{"compound": "Pd-Co-Ag compound PdCo4Ag", "space_group": "F-43m", "method": "GGA-PBEsol", "average volume per atom [A^3/atom]": 12.3}
{"compound": "In4BAs4Sb", "space_group": "R3m", "method": "PET-MAD-S 1.6 (machine-learned potential)", "ΔHf [eV atom⁻¹]": -0.05}
{"compound": "Sc5Ta4S", "space_group": "I4/mmm", "method": "r2SCAN meta-GGA", "ΔHf [eV atom⁻¹]": -0.34}
{"compound": "Sr2ZnPBi", "space_group": "Cmc21", "method": "HSE06 hybrid DFT", "calculated energy gap [eV]": 0.30}
{"compound": "Mg-Pd-Ga compound MgPd6Ga", "space_group": "P4/mmm", "method": "GGA-PBEsol", "bulk modulus B0 [GPa]": 168}
{"compound": "Co-Pb compound Co3Pb", "space_group": "Cmcm", "method": "r2SCAN meta-GGA", "remark": "doubtful: it relaxed to a cell whose proportions differ from the given one's by over 8%", "average DOS within approximately ±0.2 eV of the Fermi level [states/eV per atom]": 0.652, "electron spin polarization in an energy window around EF [%]": -50.44, "maximum site-projected spin moment [Bohr magnetons]": 1.893}
{"compound": "H8N2ClF", "space_group": "F-43m", "system": "at a pressure of 5 GPa", "method": "MS2", "average volume per atom [A^3/atom]": 7.0}
{"compound": "CoIn3Sb3 (cobalt indium antimonide)", "space_group": "Fmm2", "method": "PET-OMat-S (machine-learned potential)", "remark": "without LO-TO splitting", "highest optical phonon frequency at Γ [cm-1]": 150}
{"compound": "Ag2MgGeS4", "space_group": "I-42m", "method": "GGA-PBEsol", "density [g/cc]": 4.941, "mean nearest-neighbour (NN) spacing [Å]": 2.417, "lattice parameter a [Å]": 6.902, "c-axis length [Å]": 6.221, "mean Ag-site bond distance (CN = 10) [Å]": 3.002}
{"compound": "antiperovskite Ti3AlN", "method": "BLYP", "average volume per atom [A^3/atom]": 14.5}
{"compound": "B4NP2As", "space_group": "Pmm2", "method": "GFN1-xTB (tight binding)", "bulk modulus B0 [GPa]": 184}
{"compound": "Cu2ZnGeSe4", "space_group": "Fmm2", "experimental value": "Cu2ZnGeSe4 (tetragonal stannite, I-42m): density 5.54 g/cm³ (calculated from X-ray cell)", "method": "r2SCAN meta-GGA", "lattice parameter a [Å]": 7.890, "lattice constant b [Å]": 7.894, "c-axis length [Å]": 11.19, "density [g/cc]": 5.536, "mean nearest-neighbour (NN) spacing [Å]": 2.406}
{"compound": "Ba2AlGaSn2H2", "space_group": "P3m1", "system": "+1.5% axial strain in the [0001] direction", "method": "r2SCAN meta-GGA", "electron band mass [mₑ]": 0.07}
{"compound": "Pb3CdS2Se2", "space_group": "R3m", "method": "evGW0@r²SCAN", "calculated energy gap [eV]": 0.99}
{"compound": "HfOs4Zn2Ge", "space_group": "P4/mmm", "method": "LDA (VWN)", "average DOS within approximately ±0.2 eV of the Fermi level [states/eV per atom]": 0.836}
{"compound": "Ni-Co-In compound NiCo6In", "space_group": "P4/mmm", "method": "GGA-PBEsol", "density [g/cc]": 9.555, "mean nearest-neighbour (NN) spacing [Å]": 2.453, "lattice parameter a [Å]": 3.576, "c-axis length [Å]": 7.165, "mean In-site bond distance (CN = 12) [Å]": 2.601}
{"compound": "Ag2Cr2O7 (silver chromium oxide)", "space_group": "C2/m", "experimental value": "Ag2Cr2O7 (P-1): volume 13.74 Å³/atom (diffraction)", "method": "r2SCAN meta-GGA", "average volume per atom [A^3/atom]": 14.4}
{"compound": "Mo4S6TeSe", "space_group": "P1", "method": "rev-vdW-DF2", "ΔHf [eV atom⁻¹]": -0.89}
{"compound": "MgIn2Se4", "space_group": "I-4", "method": "HSE06 hybrid DFT", "lattice parameter a [Å]": 5.894, "c-axis length [Å]": 11.67, "density [g/cc]": 4.667, "mean nearest-neighbour (NN) spacing [Å]": 2.591}
{"compound": "Ti-Co-Ru-Al compound Ti3Co3RuAl", "space_group": "C2221", "method": "EV93", "magnetic moment [μB per atom]": 0.25}
{"compound": "A15 V3Pd", "method": "DFT-LDA", "average DOS within approximately ±0.2 eV of the Fermi level [states/eV per atom]": 1.599}
{"compound": "Ta-Rh-Al compound TaRhAl5", "space_group": "P4/mmm", "system": "in the ZrRhAl5 lattice", "method": "PET-OMAD-S (machine-learned potential)", "C44 [GPa]": 58.37, "polycrystalline Poisson's ratio ν (Hill average)": 0.280, "polycrystalline P-wave velocity [km s⁻¹]": 5.491, "speed of sound (shear waves, polycrystal) [km s⁻¹]": 3.037, "θD^el [K]": 394.6}
{"compound": "Cd5Be3S7Te", "space_group": "Cm", "system": "-2% axial strain in the [010] direction", "method": "HSE06 hybrid DFT", "first-shell Be bond distance (max.) [Å]": 2.391, "strain averaged over the two transverse directions [%]": 0.558}
{"compound": "Co7PtNi2", "space_group": "P3m1", "method": "MACE-MPA-0 (machine-learned potential)", "GH [GPa]": 93.45, "E_Hill [GPa]": 242.7, "C11 [GPa]": 348.2, "C12 [GPa]": 148.6, "C13 [GPa]": 112.0, "C33 [GPa]": 365.6}
{"compound": "LiNbFeSn", "space_group": "F-43m", "method": "GGA-PBEsol", "C44 [GPa]": 85.10, "polycrystalline Poisson's ratio ν (Hill average)": 0.280, "polycrystalline P-wave velocity [km s⁻¹]": 5.736, "speed of sound (shear waves, polycrystal) [km s⁻¹]": 3.171, "θD^el [K]": 435.1}
{"compound": "NpRh2Si2", "space_group": "I4/mmm", "method": "HSE12", "magnetic moment [μB per atom]": 0.87}
{"compound": "HfGeW2Si2", "space_group": "Amm2", "method": "GGA-PBEsol", "average DOS within approximately ±0.2 eV of the Fermi level [states/eV per atom]": 0.456}
{"compound": "Ir-Ga compound Ir3Ga", "space_group": "Fm-3m", "method": "GGA-PBEsol", "magnetic moment [μB per atom]": 0.09}
{"compound": "HgZnSeTe", "space_group": "Pmn21", "method": "PET-OMAD-S (machine-learned potential)", "lowest Γ-point phonon frequency excluding acoustic modes (imaginary reported as negative) [cm-1]": 15.35}
{"compound": "CaY2TiP4 (calcium yttrium titanium phosphide)", "space_group": "P2/m", "method": "GGA-PBEsol", "average DOS within approximately ±0.2 eV of the Fermi level [states/eV per atom]": 0.190}
{"compound": "Li2AgAuAs4", "space_group": "P1", "system": "on the lattice of Li2AgAuP4", "method": "GGA-PBEsol", "mean nearest-neighbour (NN) spacing [Å]": 2.444, "average first-shell bond length around the As site [Å]": 2.460}
{"compound": "Ti2MnSe3S3", "space_group": "Cm", "method": "GGA-PBEsol", "magnetic moment [μB per atom]": 0.32}